formula, method, cell volume per atom [A^3/atom], experiment
fergusonite yttrium niobate, r²SCAN, 12, volume = 12.36 Å³/atom (diffraction)